r2SCANh gives Ba3ThSe7 (space group Imm2) (on the r2SCAN+rVV10 structure) a computed least direct gap of 1.77 eV.
PBEsol-1/2 gives CsSc(SeO3)2 (space group Pnma) (on the r2SCAN structure) a computed least direct gap of 5.66 eV. As measured, CsSc(SeO3)2 (Pnma) has an optical gap of 5.2 eV (298 K, UV-vis diffuse reflectance).